Computed values

At the rSCAN level, a sheet of ScFeCl6 (+2% biaxial strain in its plane) shows a computed energy gap of 1.65 eV.
At the HSE06@PBE level, ordered W₀.₂₅Mo₀.₇₅S₂ in P6̄m2, no. 187 shows a computed energy gap of 1.25 eV.
According to GW (G0W0@PBEsol), epsilon-FeSi in P213 (-1.6% uniaxial strain along [111]) (remark: doubtful: the gap is so narrow that the bands may be crossed or inverted) has a computed energy gap of 0.14 eV. When unstrained FeSi (cubic, P213) is measured, the band gap is 0.06 eV (single crystal, electrical resistivity).
At the GW (G0W0@PBE) level, SrTiO3 in Amm2 (on the lattice of BaTiO3) shows a computed energy gap of 4.10 eV. When unstrained SrTiO3 (Pm-3m) is measured, the band gap is 3.2 eV (298 K).
At the HSE06@PBE level, the magnesium zinc oxide Mg₅ZnO₆ in Cmmm, no. 65 (at a pressure of 12 GPa) shows a computed energy gap of 5.21 eV.
At the GW (G0W0@PBE) level, ordered W₀.₅Mo₀.₅S₂ in P6̄m2, no. 187 shows a computed energy gap of 1.27 eV. When W0.5Mo0.5S2 (alloy, P63/mmc) is measured, the band gap is 1.4 eV (photoluminescence at ambient conditions).
At the LAK level, HfVCSi in R3m, no. 160 (at a pressure of 20 GPa) shows a computed energy gap of 0.00 eV.
According to HSE06@PBE, a 2D sheet of ordered In₀.₅Ga₀.₅S has a computed energy gap of 2.97 eV.
According to HSE, In2GaAlO6 in R3 has a computed energy gap of 3.82 eV.
According to GGA-PBEsol, Ga5N2P3 in Imm2 has a computed energy gap of 0.00 eV.
According to HSE, TiRuIrAl in P4mm (+1% uniaxial strain along [110]) has a computed energy gap of 0.00 eV.
According to GGA-PBE, Cd2Zn2S3Se in P3m1 has a computed energy gap of 1.08 eV.
According to HSE06@PBE, β-Ge₃N₄ in P6₃/m, no. 176 (under uniaxial strain of -1% in the [0001] direction) has a computed energy gap of 3.32 eV.
According to PBE0@PBE, ordered Ba₀.₅Ca₀.₅ZrO₃ in Fm3̄m, no. 225 has a computed energy gap of 5.84 eV.
According to PW91, intermetallic MoAg in P2₁/m, no. 11 has a computed energy gap of 0.00 eV.
According to GGA-PBEsol, the strontium aluminum zirconium oxide SrAl₂ZrO₆ in I4̄2m, no. 121 (at a pressure of 5 GPa) has a computed energy gap of 2.85 eV.